compound; space group; case; functional; remark; computed bandgap [eV]; lab value
Li2S4SnZn; I-42m; -; HSE06+D3; -; 3.10; Li2S4SnZn (phase not stated): band gap 2.87 eV
BaCuDyTe3; Cmcm; -; HSE06; 4f levels left out; 1.17; -
Fe5O14Sr5; Pmmm; -; HSE06; -; 0.00; -
Zn2InGaO5; P63/mmc; -; HSE06; -; 3.06; band gap 3.16 eV (powder, diffuse reflectance)
BiSbTe3; R3m; -; HSE06; -; 0.55; -
B2GaInO6; R-3; -; HSE06; -; 5.40; -
Sr5BeNb36O96; Pm; -; HSE06; -; 3.74; -
K3O8SnTl3; R-3m; -; HSEsol; -; 2.41; -
As3Be2Ge2P; C2; start: r²SCAN; GW (G0W0 from r2SCAN); -; 1.51; -
AsGa3SeTe2; Cm; -; HSE06; -; 1.38; -
In3N4Y; Cm; -; HSE06; -; 1.31; -
Rb2Hg3Te4; Pbcn; -; HSE06; -; 1.87; -
CuIn31S32Te16; Cm; -; HSE06; -; 0.73; -
OS2Tm2; P21/c; -; HSE06; 4f levels left out; 3.68; -
Al6Ge5; R-3c; -; r2SCAN+rVV10; -; 0.67; -
GaSe2; P-1; -; HSE06; -; 1.34; -
O8PbW2; P2/c; -; an optimally tuned hybrid with spin-orbit coupling; -; 3.38; -
CdMg15N24Ta8; P1; -; r2SCANh; -; 4.04; -
paralstonite BaC2CaO6; -; -; HSE06; -; 6.10; -
KO4RbTe; Ama2; -; HSE06; -; 4.70; -
AsInSe; Pbam; -; G0W0 with spin-orbit coupling; -; 1.42; -
La8Ge3SbTe4; R-3m; -; r2SCAN+rVV10; -; 0.00; -
CdRu15C64O64; C2/m; -; r2SCAN+rVV10; -; 2.20; -
ZnAlPS; R3m; -; HSE06; -; 2.98; -
CCdN2; R-3m; -; HSE06+D3; -; 3.68; -
GaLuO3; P63cm; -; HSE06; -; 4.66; -
Ag2ZnSiTe4; I-4; -; an optimally tuned hybrid with spin-orbit coupling; -; 1.57; -
SnN2; Pa-3; -; HSE06; -; 2.33; -
B2MgO6Sr2; C2/m; -; HSE06; -; 6.52; optical gap 7.21 eV (single crystal, UV cut-off edge in transmission)
Cu2ScTe4Y; I-4; -; r2SCAN+rVV10; -; 1.24; -
B2Ga2O7Sr; R-3c; -; r2SCAN+rVV10; -; 4.48; -
orthorhombic NaO3Ta; Pnma; -; DD-RSH-CAM with spin-orbit coupling; -; 5.24; band gap 4.0 eV (perovskite, powder, diffuse reflectance)